Calculated properties

According to r2SCAN+rVV10, orthorhombic Ba4Zn5As4O3 [No. 53] has a bulk modulus of 59 GPa.
According to HSE, triclinic Rb2TeBrClF4 [No. 2] has a theoretical least direct gap of 4.79 eV and a theoretical band gap with spin-orbit coupling of 4.64 eV.
According to r²SCAN, Mg14ZnSn [P-6m2] has a formation energy of -0.02 eV per atom.
At the r2SCAN+rVV10 level, KNi4Sc16Ge4Te16 [P2/m] shows a bulk modulus of 46 GPa.
According to r²SCAN, the (101) surface plane of orthorhombic lithium cobalt phosphide LiCoP [No. 62] (no spin) has a surface energy of 1.12 J/m².
At the evGW0 from r2SCAN level, trigonal AlSi2C2N [No. 156] shows a least direct gap by evGW0 of 5.02 eV.
At the r²SCAN level, tetragonal Co-Ga compound Co3Ga2 [No. 123] (remark: the magnetic order is undecided) shows a magnetic moment of 0.49 μB per atom.
At the r²SCAN level, orthorhombic AcAsS [No. 62] shows a bulk modulus of 67 GPa.
According to r2SCAN+rVV10, triclinic MoAs23Te24Se23Br [No. 1] has a volume of 29.0 Å³ per atom.
At the HSE level, rhombohedral YScZn2P2O2 [No. 160] shows a formation energy of -1.91 eV per atom.
According to spin-polarised G0W0 from r2SCAN (with r2SCAN+U's spin-orbit coupling added), orthorhombic copper difluoride [No. 58] (start: r²SCAN) has a band gap by G0W0 from r2SCAN with spin-orbit coupling of 2.76 eV, a splitting of the conduction edge between the spins by G0W0 from r2SCAN with spin-orbit coupling of 2.34 eV and a margin from the conduction edge up to the lowest empty d level by G0W0 from r2SCAN with spin-orbit coupling of 0.00 eV.
According to r²SCAN, the (010) surface of WCrCo2B2 [Pmn21] has a surface energy of 3.47 J/m².
According to r²SCAN, the (0001) surface plane of trigonal Ba-Ni-Al compound BaNi9Al10 [No. 156] (no spin) has a surface energy of 0.75 J/m².
According to HSE, Cs3LiSi4 [Pnma] has a theoretical band gap of 1.87 eV.
At the RPBE level, the (001) surface of ZrNbGe [P4/nmm] shows an adsorption energy of C by RPBE of 2.16 eV.
According to HSE06+D3, rhombohedral Cd4(OH)ICl2F4 [No. 166] has a volume of 17.4 Å³ per atom.
According to r²SCAN, SmNi4Si [Cmmm] has a bulk modulus of 164 GPa.
According to r²SCAN, cubic Rb2NaPO4 [No. 198] has a magnetic moment of 0.00 μB per atom.
At the r²SCAN level, the (012) surface plane of orthorhombic Er-Sc-Ni compound ErScNi [No. 62] (no spin) shows a work function of 3.24 eV.
According to r²SCAN, the (110) surface plane of monoclinic iridium bismuth antimonide Ir2BiSb5 [No. 12] (remark: on the BiSb2 side of (110), nearest to Ir) has a transition-state energy for splitting H2 in r2SCAN of -0.01 eV.
At the r2SCAN+rVV10 level, rhombohedral Sb2SeS2 [No. 166] shows a bulk modulus of 36 GPa.
At the r²SCAN level, monoclinic hafnium tin oxide Hf3SnO8 [No. 3] shows a density of 8.90 g/cm³, an energy above competing phases of 34 meV/atom and a cohesive energy of 7.04 eV/atom.
According to SCAN, bixbyite dysprosium sesquioxide has a density of 8.44 g/cm³. As measured, it has a density of 8.15 g/cm³ (bcc).
At the r²SCAN level, monoclinic cesium neodymium terbium telluride Cs2NdTbTe4 [No. 10] shows a shear modulus of 17 GPa and a Young's modulus of 42 GPa.
According to r²SCAN, the (01-12) surface of Ga5Al3GeO14 [R3] (remark: may be polar) has a surface energy of 1.65 J/m².
According to r²SCAN, monoclinic tantalum sulfide Ta2S [No. 13] has a volume of 17.5 Å³ per atom. Experimentally, Ta2S (Pbcm) has a volume of 17.35 Å³/atom (diffraction).
According to DD-RSH-CAM with spin-orbit coupling, rhombohedral NaSr6O6F [No. 148] has a theoretical band gap of 6.82 eV.
According to r²SCAN, the (001) surface plane of tetragonal Li-Ru-Ga-Al compound Li4Ru6Ga2Al5 [No. 139] has a surface energy of 0.47 J/m².
At the r²SCAN level, orthorhombic zirconium cobalt silicide ZrCo2Si2 [No. 57] shows a volume of 13.0 Å³ per atom.
According to HSE, TlZnOF3 [Pmn21] has a theoretical band gap of 2.02 eV.
At the r²SCAN level, the (22-1) surface plane of monoclinic BeSnAsP [No. 9] (remark: may be polar) shows a surface energy of 1.02 J/m².
According to r2SCAN+U+rVV10, monoclinic strontium nickel fluoride Sr2NiF6 [No. 14] has a density of 5.07 g/cm³ and an energy above competing phases of 8 meV/atom.